DFT results

cubic CsPbBr3 [Pm-3m, cubic], +1.5% (001) biaxial strain, out-of-plane dimension fixed | PBEsol | directionally averaged hole effective mass (harmonic mean): 0.128 m0 [experiment: unstrained CsPbBr3 (Pnma): hole mass 0.26 m_e (angle-resolved photoelectron spectroscopy)]
TiSO5 [Pnma, orthorhombic], (001)-plane biaxial strain: +0.8% | r2SCAN (remark: doubtful) | directionally averaged hole effective mass (harmonic mean): 1.612 m0